Compound, Space group, Case, Functional, Remark, Result, experiment
Mn2V7O11, P-1, -, r2SCAN+U, -, V/N 10.1 Å3/atom, -
KZn3InO5, P21/m, -, HSE06, -, calculated band-gap energy 2.66 eV, -
Ni7O8, C2/m, -, r2SCAN+U, -, E_f -1.10 eV per atom, -
La2In3, P4/mbm, -, r²SCAN, -, magnetic moment per atom 0.00 μ_B/atom, -
TiMnPt, P4/nmm, -, r²SCAN, -, V/N 15.3 Å3/atom, -
Rh2O3(II)-type Fe2O3, -, -, HSE06, -, calculated band-gap energy 3.07 eV, Fe2O3 (α): band gap 2.2 eV (n-type)
MnFe3CoB5, P2_1/m, -, r²SCAN, -, maximum local magnetic moment 2.15 μ_B; magnetization 0.00 T; absolute DOS spin polarization at E_F 0.0 %; energy of the lowest non-ferromagnetic order relative to the ferromagnetic state -7 meV per magnetic atom, -
LiRhTl2, Fm-3m, -, the RPA on formation and cohesion (on PBEsol's orbitals), -, RPA formation energy -0.14 eV per atom; cohesive energy in the random-phase approximation 2.93 eV per atom, -
TiFeRu4Al2, I4_1/amd, -, r²SCAN, -, E_f -0.63 eV per atom, -
cubic CsSrCl3, Pm-3m, -, PBE0, -, magnetic moment per atom 0.00 μ_B/atom, -
Al2VO3(OH)3, P2_12_12_1, -, PBEsol+U, -, optical dielectric constant 3.89; frequency of the lowest-lying optic mode at the zone centre 98 cm⁻¹; ω_max(Γ) with LO–TO splitting 2524 cm⁻¹, -
Hf6Al2O, I4/mmm, -, r²SCAN, -, E_f -0.72 eV per atom, -
MgMn2CrSe4, I222, -, PBE, -, calculated band-gap energy 0.00 eV, -
UO2, Cmce, -, r2SCAN+U, -, magnetic moment per atom 0.00 μ_B/atom, -
TlAg2PO4, I-42m, -, HSE06, -, calculated band-gap energy 3.24 eV, -
BaMn2N2, I-4m2, -, r²SCAN, -, E_f -0.59 eV per atom, -
cubic perovskite RbGeBr3, -, -, rev-vdW-DF2, -, magnetic moment per atom 0.00 μ_B/atom, -
CuScS2, Pnma, -, r²SCAN, -, calculated E_g (direct) 1.62 eV, CuScS2 (P3m1): smallest direct gap 2.3 eV (optical absorption)
BaAs2O6, P-31m, -, HSE06, -, calculated band-gap energy 5.46 eV, -
Cs3Co4O8, P-4, transition: Curie, "r2SCAN+U fit to orders, Monte Carlo", -, Curie temperature from energy mapping 903 K, -
GdAu4In, F-43m, -, PBE, -, magnetic moment per atom 1.17 μ_B/atom, -
Si, Ibam, -, PBE, -, calculated band-gap energy 0.00 eV, "Si (phase not stated): band gap 1.12 eV (298 K, indirect, bulk)"
Cs3LuCl6, I4/m, -, r²SCAN, -, V/N 37.8 Å3/atom, -
Eu(OH)3, Pmn2_1, -, r2SCAN+rVV10, -, volumetric mass density 4.78 g/cm3; energy relative to competing phases 27 meV per atom; cohesive energy 4.42 eV per atom, Eu(OH)3 (P63/m): density 5.37 g/cm³
Cs2Co2Se2Cl, I4/mmm, -, r2SCAN+rVV10, -, V/N 25.7 Å3/atom, -
SrHfN2, P4/nmm, -, r²SCAN, -, volumetric mass density 7.33 g/cm3; cohesive energy 6.05 eV per atom, -
EuInBS4, I-4, -, r2SCAN+rVV10, the magnetic order is undecided, magnetic moment per atom 1.00 μ_B/atom, -
Sr3C6Se2I2, P-3m1, -, r2SCAN+rVV10, -, volumetric mass density 4.17 g/cm3; cohesive energy 5.79 eV per atom; density of states at the Fermi level 0.001 per eV per atom, -
CsFeF3, Cm, -, r²SCAN, -, E_f -2.65 eV per atom, -
K2MgS2, Ibam, -, r²SCAN, -, magnetic moment per atom 0.00 μ_B/atom, -
Fr2BeOs(CN)6, Fm-3m, -, HSE06, -, calculated E_g (direct) 5.49 eV, -
LiCu2Ge, Fm-3m, -, PBE, -, E_f -0.18 eV per atom, -